Simulation summary

r2SCAN predicts that Zr₂Fe₂Co₁₅ (space group No. 166) has a largest atomic moment of 2.91 μB, a magnetisation of 1.47 T, a size of the spin polarisation at Fermi level of 51 % and a lead of parallel spins over the best other order of 136 meV per magnetic atom. r2SCAN gives Mo₂O₅ (space group No. 82) (remark: the magnetic order is undecided) a largest atomic moment of 0.53 μB, a magnetisation of 0.03 T, a size of the spin polarisation at Fermi level of 9 % and a lead of parallel spins over the best other order of 2 meV per magnetic atom. r2SCAN predicts that Sc6IrO12 (space group R-3) (remark: the magnetic order is undecided) has a largest atomic moment of 1.20 μB, a magnetisation of 0.16 T and a lead of parallel spins over the best other order of -5 meV per magnetic atom. HSE06 predicts that LuCu2O4 (space group I41/a) has a largest atomic moment of 0.71 μB and a magnetisation of 0.00 T. r2SCAN predicts that LiCo₅Al₆ (space group No. 65) (remark: the magnetic order is undecided) has a largest atomic moment of 0.68 μB, a magnetisation of 0.06 T and a size of the spin polarisation at Fermi level of 22 %. r²SCAN+U predicts that TlMoF4 (space group C2/c) has a largest atomic moment of 1.71 μB, a magnetisation of 0.00 T and a lead of parallel spins over the best other order of -4 meV per magnetic atom. r2SCAN gives Mn₃Ge (space group No. 63) (remark: the magnetic order is undecided) a largest atomic moment of 3.76 μB, a magnetisation of 0.00 T and a size of the spin polarisation at Fermi level of 0.00 %. Measurements on Mn3Ge (D0_22, I4/mmm) find a saturation magnetisation of 0.09 T (298 K). Measurements on Mn3Ge (hexagonal, breathing kagome, P63/mmc) find an ordered moment of 2.2 μB (for Mn, 10 K, polarized neutron diffraction). r2SCAN gives FeZr₂₃N₁₂ (space group No. 25) a largest atomic moment of 2.96 μB, a magnetisation of 0.00 T, a size of the spin polarisation at Fermi level of 0.00 % and a lead of parallel spins over the best other order of -28 meV per magnetic atom. HSEsol predicts that Eu₂Si (space group No. 62) (remark: the magnetic order is undecided) has a largest atomic moment of 6.96 μB and a magnetisation of 0.00 T. r²SCAN+U gives Fe9Ga7O24 (space group P1) a largest atomic moment of 3.92 μB, a magnetisation of 0.00 T and a lead of parallel spins over the best other order of -141 meV per magnetic atom. r²SCANh gives glaserite-type Rb₃NaRu₂O₈ a largest atomic moment of 0.80 μB, a magnetisation of 0.00 T and a lead of parallel spins over the best other order of -3 meV per magnetic atom. HSE06 predicts that Sr2CrZrO6 (space group I4/m) has a largest atomic moment of 1.66 μB, a magnetisation of 0.00 T and a lead of parallel spins over the best other order of -10 meV per magnetic atom.